DFT results

PbSnF2I2 in P4mm by DFT (r2SCAN) (remark: doubtful) -> volumetric mass density 6.334 g/cm³, length of lattice vector c 9.293 Å
HfZr3N4 (hafnium zirconium nitride) in P-3m1 by DFT (PBE) -> calculated band gap 0.0 eV
rhombohedral BiFeO3 in R3c, -3% uniaxial strain along [1-100] by DFT (PBEsol) -> mean atomic volume 12 Å³/atom [expt.: unstrained BiFeO3 (R3c): volume 12.40 Å³/atom (10 K, diffraction)]
Y3ScO6 in R3 by DFT (PBE) -> formation energy -3.5 eV/atom
Co-Ag-Ga compound CoAgGa in P3m1, AFM stacking of FM (10-10) layers by vdW-DF-cx -> net magnetization 0.0 μ_B/atom
Pb2HfTiO6 (lead hafnium titanium oxide) in P4/mmm by DFT (PBE) -> harmonic mean of the directional hole effective masses 0.465 m0
YPd3N2I2 in Cc by DFT (PBE) -> DOS within ~0.4 eV of EF 0.403 states/eV per atom
CaTi4S8 in R-3m, +2% uniaxial strain along [11-20] by DFT (LDA) -> calculated band gap 0.0 eV
westerveldite (iron monoarsenide), under biaxial strain of -1.2% in the (010) plane by MACE-MPA-0 (machine-learned potential) -> E_strain 1.990 meV/atom, average in-plane normal stress (+ tensile, − compressive) -2.051 GPa
Zr2Ni in I4/mcm, -2.4% biaxial strain in the (001) plane by EAM (force field) -> mean atomic volume 17 Å³/atom [expt.: unstrained Zr2Ni (I4/mcm): volume 18.32 Å³/atom (diffraction)]
In6AlN5As2 in R3m by PET-OMat-S (machine-learned potential) -> formation energy 0.1 eV/atom
WMoTe4 (tungsten molybdenum telluride), nanosheet by DFT (PBE) -> ionization energy 4.8 eV
B2 TiAl in Pm-3m by DFT (r2SCAN) (remark: without LO-TO splitting) -> highest Γ-point phonon frequency 330 cm⁻¹
Co3Ru2PtSi3 in Amm2 by PET-OMat-S (machine-learned potential) -> formation energy -0.3 eV/atom
Ba2ZrHfO6 (barium zirconium hafnium oxide) in P4/mmm, at the lattice parameters of Ba2ZrTiO6 by DFT (PBE) (remark: doubtful) -> harmonic mean of the directional hole effective masses 1.162 m0
Ta2Li16N8O in R-3, under biaxial strain of +1.5% in the (0001) plane by DFT (PBE) -> (0001) out-of-plane strain -1.160 %
cubic perovskite PbSnO3 in Pm-3m by MS2 -> mean atomic volume 13 Å³/atom [expt.: PbSnO3 (Fd-3m): volume 15.39 Å³/atom (diffraction)]
Si3C2Ge in C2221 by DFT (PBE) -> mean atomic volume 14 Å³/atom
Al3AsSb2 in P3m1 by DFT (PBE) -> mean atomic volume 28 Å³/atom
PbSi3C in C2/m, 4 GPa by rev-vdW-DF2 -> distance from C to its farthest first-shell neighbor 1.552 Å, relative volume change -6.111 %
CoNi5Al6 in P2/m, -1.6% biaxial strain in the (001) plane by DFT (PBE) -> distance from Co to its farthest first-shell neighbor 2.489 Å, (001) out-of-plane strain 2.016 %
KLiTe2 in P63/mmc by PET-OMAD-S (machine-learned potential) -> mean atomic volume 34 Å³/atom
T2-Al2MgC2, under biaxial strain of -2.4% in the (11-20) plane by DFT (PBEsol) -> length of lattice vector a 3.323 Å, length of lattice vector c 5.633 Å, volumetric mass density 3.099 g/cm³, average nearest-neighbour interatomic distance 2.067 Å, minimum first-shell coordination distance d_min of C 1.982 Å, distance from C to its farthest first-shell neighbor 2.164 Å [expt.: unstrained Al2MgC2 (P-3m1): a = 3.368 Å]
LiBGeO4 in I-4, under biaxial strain of -2.4% in the (001) plane by r2SCAN+D3(BJ) -> calculated minimum direct energy gap 6.012 eV
Cd2SeTe in P3m1 by MACE-MPA-0 (machine-learned potential) -> ΔE relative to R-3m -165.5 meV/atom
Sr2GaNbO6 in P4/mmm by DFT (PBEsol) -> mean atomic volume 12 Å³/atom
BaSrHf2O6 (barium strontium hafnium oxide) in Fm-3m by DFT (PBEsol) (remark: doubtful) -> harmonic mean of the directional hole effective masses 1.181 m0
AlGaNAs in Pm by r2SCAN+rVV10 (remark: doubtful: it includes the strain energy of another functional's geometry) -> configurational energy relative to the ordered Cm structure containing 67% unlike pairs -33.13 meV/atom
Bi2TeI in R-3m by PBE+D3 -> calculated band gap 0.0 eV
SnPtS2Se2, sheet, +2% uniaxial strain in its plane, at right angles to a shortest lattice vector by rev-vdW-DF2 (remark: doubtful) -> ionization energy 5.5 eV
Mg2SiSe6S, nanosheet, -0.75% in-plane biaxial strain by DFT (r2SCAN) (remark: doubtful: the cells may differ in a second way, such as a distortion that only some of them made, so their differences needn't come from the stated change) -> ionization energy 6.2 eV
TiMg2GeO6 in R3, -0.8% uniaxial strain parallel to [0001] by rigid-ion Morse (force field) -> E_strain 0.529 meV/atom, uniaxial tensile stress (negative in compression) -2.054 GPa